Calculated properties

At the r2SCAN meta-GGA level, CaBi₂ZrO₆ (R3, No. 146) shows an ε(0) of 31.5.

Experiment gives unstrained GeO2 (P42/mnm) a static permittivity of 14.5 (single crystal, in the basal plane, infrared reflectance). At the r2SCAN+D3(BJ) level, rutile GeO₂ (P4₂/mnm, No. 136) (+2% [110] uniaxial strain) shows an ε(0) of 13.7.

At the r2SCAN meta-GGA level, Li₂PbBr₄ (C2/m, No. 12) shows an ε(0) of 9.8.

At the r2SCAN+D3(BJ)-ATM level, CsAuBr₆ (R3̄, No. 148) (remark: doubtful) shows an ε(0) of 8.7.

At the r2SCAN meta-GGA level, Ba₆ZrTe₃Se₅ (Fmm2, No. 42) shows an ε(0) of 13.6.

According to r2SCAN+D4, CsGaPH (P3m1, No. 156) has an ε(0) of 10.1.

According to DFT (PBEsol), Ba4SeTe3 (Cmmm) (+1.6% biaxial strain in the (001) plane, other dimensions held) has an ε(0) of 14.4.

At the DFT (PBEsol) level, RbO₂Cl (Cmcm, No. 63) shows an ε(0) of 6.7.